Within r²SCAN+U, Sc2V7O10 (P1) is found to have a volume per atom of 10.6 Å³ per atom.
Within DFT-r2SCAN, Ba2Mg17 (R-3m) is found to have a net magnetization of 0.00 μ_B/atom.
cubic potassium hexafluoroantimonate(V) (gap: G0W0) was studied in the Bethe-Salpeter equation (on r²SCAN's bands), where its Bethe-Salpeter binding energy E_b of the first singlet exciton equals 3.401 eV, its energy of the first bright exciton relative to the lowest singlet exciton equals 860 meV, its energy spacing from the lowest singlet exciton (S_1) to the first nondark one equals 567 meV, its total oscillator strength of the lowest bright exciton equals 1.07 per nm³, its oscillator strength f of the lowest-energy bright exciton, maximized over light polarization equals 1.1 per nm³ and its E(S_1) − E(T_1) equals 344.5 meV.
Within DFT-r2SCAN, CeCo2As2 (I4/mmm) (remark: the magnetic order is undecided) is found to have a maximum on-site magnetic moment of 1.19 μ_B, a magnetization of 0.20 T and an absolute spin polarisation at the Fermi level of 33 %. As measured, it has a saturation moment per atom of 0.2 μB (single crystal, 2 K, magnetization against field).